{"compound": "zinc germanium dinitride", "space_group": "R3̄m", "system": "+1% biaxial strain in the (0001) plane", "method": "GGA-PBEsol", "polycrystalline transverse sound velocity [km s⁻¹]": 3.621, "elastic Debye temperature θD [K]": 565.8}
{"compound": "hexagonal lanthanum(III) chloride", "lab value": "band gap = 7.0 eV", "method": "RPBE", "calculated lowest direct bandgap [eV]": 3.542}
{"compound": "YScP₂O₈", "space_group": "I4̄m2", "method": "GGA-PBEsol", "direction-averaged hole mass mh (harmonic mean) [m0]": 2.642, "isotropic shear modulus μ (Hill approximation) [GPa]": 71.22, "Young's modulus (Voigt–Reuss–Hill average) [GPa]": 185.0, "ω_max(Γ) of the simulation cell [cm⁻¹]": 1076, "ΔH_mix relative to YPO₄ (I41/amd) and ScPO₄ (I41/amd) [meV per atom]": 18.15, "νH": 0.299}
{"compound": "beta-cristobalite silicon dioxide", "space_group": "I4̄2d", "system": "at 2 GPa", "lab value": "SiO2 (amorphous, fused quartz glass) at ambient pressure: thermal conductivity = 1.4 W/(m K); SiO2 (α-quartz, P3121) at ambient pressure: thermal conductivity = 6.5 W/(m K) (single crystal, in the basal plane), thermal conductivity = 8.8 W/(m K) (single crystal, along c, 350 K)", "method": "PET-OMat-S (machine-learned potential)", "average lattice thermal conductivity at 300 K [W/(m K)]": 19.85, "basal-plane (⊥ c) lattice thermal conductivity at T = 300 K [W/(m K)]": 20.99, "c-axis κ_lat at 300 K [W/(m K)]": 17.57, "isotopically pure lattice thermal conductivity κ_pure at 300 K, averaged over x, y and z [W/(m K)]": 19.90}
{"compound": "Si₂GeSn", "space_group": "Pmm2", "system": "+2.25% biaxial strain in the (001) plane", "method": "PET-OMAD-S (machine-learned potential)", "wavenumber of the lowest-lying optical phonon at the Brillouin zone centre (negative if imaginary) [cm⁻¹]": 74.47}
{"compound": "β-H₂CdO₂", "system": "-1% biaxial strain in the (0001) plane", "lab value": "unstrained H2CdO2 (Cm): volume = 9.85 Å³/atom (diffraction)", "method": "PET-OMAD-S+D3(BJ) (machine-learned potential)", "volume [A^3/atom]": 9}
{"compound": "TiWMoNi intermetallic", "space_group": "F4̄3m", "method": "rSCAN", "volume [A^3/atom]": 14}
{"compound": "AuGa₂ intermetallic", "space_group": "Fm3̄m", "system": "+2.4% uniaxial strain along [001]", "lab value": "unstrained AuGa2 (Fm-3m): resistivity = 13 μΩ cm (295 K, quoted from Jan et al.); unstrained AuGa2 (fluorite, Fm-3m): electron–phonon coupling constant = 0.442 (single crystal, by McMillan's formula, from measured Tc, assuming mu* = 0.1)", "method": "GGA-PBEsol", "wavenumber of the lowest-lying optical phonon at the Brillouin zone centre (negative if imaginary) [cm⁻¹]": 134.7, "phonon-induced electrical resistivity parallel to the basal plane at 300 K [uOhm cm]": 9.874, "phonon-limited electrical resistivity ρc at 300 K [uOhm cm]": 9.079, "electron-phonon coupling strength λ": 0.518, "electron MFP at 300 K [nm]": 11.43}
{"compound": "4H-zinc(II) sulfide", "space_group": "P6₃mc", "system": "started as P63mc", "method": "GGA-PBE", "energy difference ΔE with respect to the zincblende phase [meV per atom]": 1.44}
{"compound": "sodium thallium oxide NaTlO₂", "space_group": "R3̄m", "system": "at 3 GPa", "method": "LDA", "direction-averaged hole mass mh (harmonic mean) [m0]": 1.091}
{"compound": "TaWTi₂ intermetallic", "space_group": "F4̄3m", "system": "on the lattice of TaWMo2", "method": "GGA-PBEsol", "average DOS within approximately ±0.2 eV of the Fermi level [states/eV per atom]": 1.721, "Fermi velocity averaged over the Fermi surface [10⁵ m/s]": 3.745, "max. atomic spin moment ms [Bohr magnetons]": 0.000, "isotropically averaged Drude plasma energy [eV]": 7.017, "ρ0λ averaged over transport directions [10⁻¹⁶ Ω m²]": 4.319, "spin polarization near the Fermi level [%]": 0.09}
{"compound": "VNbCN", "space_group": "P3m1", "method": "r²SCAN", "volume [A^3/atom]": 10}
{"compound": "molybdenum monophosphide", "space_group": "P6̄m2", "system": "at 2 GPa", "method": "r²SCAN", "average DOS within approximately ±0.2 eV of the Fermi level [states/eV per atom]": 0.366, "Fermi velocity averaged over the Fermi surface [10⁵ m/s]": 6.489, "isotropically averaged Drude plasma energy [eV]": 5.551, "intraband plasma frequency ωp (E ∥ ab) [eV]": 5.228, "ωp ∥ c [eV]": 6.145, "ρ0λ averaged over transport directions [10⁻¹⁶ Ω m²]": 11.41}
{"compound": "chalcopyrite copper gallium disulfide", "lab value": "band gap = 2.5 eV (chalcopyrite, 298 K)", "method": "GGA-PBEsol", "calculated lowest direct bandgap [eV]": 0.842}
{"compound": "β-beryllia", "lab value": "BeO (P63mc): band gap = 10.6 eV", "method": "GGA-PBE", "calculated band-gap energy [eV]": 7.2}
{"compound": "TiTaRu₂ intermetallic", "space_group": "P4/mmm", "method": "WC", "average DOS within approximately ±0.2 eV of the Fermi level [states/eV per atom]": 0.775, "Fermi velocity averaged over the Fermi surface [10⁵ m/s]": 3.459}
{"compound": "NiRhAl intermetallic", "space_group": "P3m1", "method": "MACE-MPA-0 (machine-learned potential)", "wavenumber of the lowest-lying optical phonon at the Brillouin zone centre (negative if imaginary) [cm⁻¹]": 97.22}
{"compound": "Ti₂CuAl intermetallic", "space_group": "P4/mmm", "method": "GGA-PBEsol", "a [Å]": 2.801, "cell length c [Å]": 7.509, "calculated density [g/cm3]": 5.251, "average nearest-neighbor distance [Å]": 2.695}
{"compound": "β-cristobalite-type germanium oxide", "space_group": "I4̄2d", "method": "GGA-PBEsol", "remark": "doubtful", "direction-averaged hole mass mh (harmonic mean) [m0]": 2.814}
{"compound": "TaNi2Ga", "space_group": "Fm-3m", "lab value": "volume = 13.05 Å³/atom (diffraction)", "method": "LDA", "volume [A^3/atom]": 13}
{"compound": "InB₃N₄", "space_group": "P4̄3m", "method": "PBEsol+D3", "remark": "doubtful: it includes the strain energy of another functional's geometry", "formation energy from the elements [eV/atom]": -0.6}
{"compound": "zirconium scandium boride Zr₂ScB₆", "space_group": "R3̄m", "method": "PET-OMAD-S (machine-learned potential)", "volume [A^3/atom]": 10}
{"compound": "AgCuAl intermetallic", "space_group": "P3m1", "method": "GGA-PBEsol", "bulk resistivity at room temperature [uOhm cm]": 7}
{"compound": "rock-salt hafnium mononitride", "system": "at 20 GPa", "lab value": "HfN (Fm-3m) at ambient pressure: band gap = 0 eV (a metal, no gap)", "method": "GGA-PBE", "calculated band-gap energy [eV]": 0.0}